Simulation summary

Ga$_{2}$Se$_{3}$S$_{2}$ (Cm, monoclinic)
functional: r2SCAN+D3(BJ)
computed minimum direct band gap: 1.732 eV

SrMg$_{2}$Ni (Cmcm, orthorhombic)
functional: r²SCAN
remark: doubtful: the k-mesh, or the interpolation on it, may be too coarse
mean density of states in a window of roughly ±0.2 eV centred on E$_{F}$: 0.681 states/eV per atom

NbCuNi (Pma2, orthorhombic)
functional: r²SCAN
volume: 13 Å³/atom

MnCo$_{2}$Zn$_{3}$ (Cmmm, orthorhombic)
functional: r²SCAN
total magnetic moment per atom: 1.0 Bohr magnetons per atom

Pb$_{2}$FeTaO$_{6}$ (Pmm2, orthorhombic), +1% uniaxial deformation along [001]
functional: r²SCAN
remark: not the ground state
a-axis lattice constant: 3.951 Å
lattice constant b: 8.020 Å
unit cell dimension c: 4.174 Å
ρ$_{calc}$: 9.380 g/cm³
mean NN distance: 2.017 Å
shortest bond length from Pb to its first coordination sphere: 2.382 Å

InGeTe2 (P4/mmm)
functional: HSE
mean density of states in a window of roughly ±0.2 eV centred on E$_{F}$: 0.383 states/eV per atom
avg. Fermi velocity v$_{F}$: 6.637 10⁵ m/s

TiO$_{3}$ (Cmcm, orthorhombic)
functional: DFT-LDA
remark: doubtful
harmonic average of the effective mass of holes over crystal directions: 2.998 m0

Hf$_{6}$Ga$_{2}$Ge (P4/mmm, tetragonal)
functional: r²SCAN
mean density of states in a window of roughly ±0.2 eV centred on E$_{F}$: 0.973 states/eV per atom

CsRb3Mn2Sb4 (Amm2)
functional: PBEsol+DMFT
long-time d-shell moment in the paramagnet (maximum over sites): 3.766 μB
largest instantaneous d-electron local moment: 3.862 μB

LiAgCrO$_{4}$ (I$\bar{4}$, tetragonal), +1.2% uniaxial deformation along [001]
functional: evGW@r2SCAN
computed VBM–CBM gap: 5.6 eV

C7H5IO2 (P21), at 1.5 GPa
functional: HSE06+D3(BJ)
remark: doubtful
electron effective mass: 3.42 m0

MnTaMoIr (F$\bar{4}$3m, cubic)
functional: DFT-LDA
total magnetic moment per atom: 0.7 Bohr magnetons per atom

As$_{5}$P, 2D form, ε$_{biax}$ = +3% in plane
functional: r²SCAN
remark: doubtful: it relaxed to a cell whose proportions differ from the given one's by over 8%; without LO-TO splitting
highest optical phonon frequency at Γ: 367 cm⁻¹

HI$_{3}$ (P2$_{1}$/m, monoclinic), pressure: 4.5 GPa
functional: sX-LDA
computed VBM–CBM gap: 0.6 eV

HfTi$_{3}$MoC$_{5}$ (R3m, rhombohedral)
functional: GGA-PBEsol
mean density of states in a window of roughly ±0.2 eV centred on E$_{F}$: 0.272 states/eV per atom

CeAsSb (P4/nmm, tetragonal)
functional: r²SCAN
computed VBM–CBM gap: 0.0 eV

Rb$_{2}$LaBiS$_{4}$ (P2/m, monoclinic)
functional: HSE
E$_{form}$: -1.4 eV per atom

C$_{6}$H$_{8}$N$_{2}$O$_{2}$ (P2$_{1}$/c, monoclinic), -2% (010) biaxial strain
functional: HSE06+D3
computed minimum direct band gap: 3.290 eV
E$_{strain}$: 1.147 meV/atom
direction-averaged in-plane stress σ$_{ip}$ (positive for tension): -0.703 GPa

Sr$_{6}$AgIn (I4/mmm, tetragonal), +0.75% uniaxial deformation along [110]
functional: r²SCAN
a-axis lattice constant: 5.819 Å
unit cell dimension c: 20.69 Å
ρ$_{calc}$: 3.547 g/cm³
mean NN distance: 3.618 Å
shortest bond length from Ag to its first coordination sphere: 3.459 Å
longest Ag bond length in the first coordination shell: 3.459 Å

Zn2HgBeTe2Se2 (P1)
functional: GGA-PBEsol
harmonic average of the effective mass of holes over crystal directions: 0.207 m0

double perovskite barium manganese tungstate (Fm-3m)
functional: GGA-PBEsol
remark: not the ground state
volume: 13 Å³/atom

Ti2ZrSnS8 (P2/m)
functional: r2SCAN+rVV10
volume: 21 Å³/atom

SnGe$_{5}$Se$_{12}$ (C2, monoclinic)
functional: MACE-MPA-0+D3(BJ) (machine-learned potential)
volume: 29 Å³/atom

SrZrWO$_{6}$ (P312, trigonal)
functional: DFT-LDA
computed minimum direct band gap: 3.499 eV

N (R-3c)
functional: HSE06+D3(BJ)
computed VBM–CBM gap: 9.4 eV
measured: N2 (Pa-3): optical gap 8.5 eV (film, 6 K, VUV absorption)

wurtzite ZnSe (P6$_{3}$mc, hexagonal), -1.5% uniaxial deformation along [1$\bar{1}$00]
functional: HSE
mean transverse normal strain: 0.434 %

Hf2CrMoN2 (Amm2)
functional: HSE
volume: 13 Å³/atom

Ag$_{2}$SnBiTe$_{4}$ (Imma, orthorhombic), ordered Imma structure with 46% unlike-atom pairs
functional: r²SCAN
volume: 29 Å³/atom

Lu$_{2}$IrCo (P4/mmm, tetragonal), pressure: 10 GPa
functional: DFT-LDA
volume: 16 Å³/atom

BaSrNb$_{4}$O$_{12}$ (P2/m, monoclinic), -2.4% (100) biaxial strain
functional: HSE
computed VBM–CBM gap: 4.4 eV
measured: unstrained Ba0.5Sr0.5Nb2O6 (alloy, P4bm): band gap 3.4 eV (indirect, with tail to 2.6 eV, photoelectrolysis quantum efficiency)

cubic SrTaO$_{3}$
functional: GGA-PBEsol
volume: 13 Å³/atom

NaH$_{2}$I (P2$_{1}$/m, monoclinic)
functional: HSE06+D3(BJ)
computed minimum direct band gap: 5.400 eV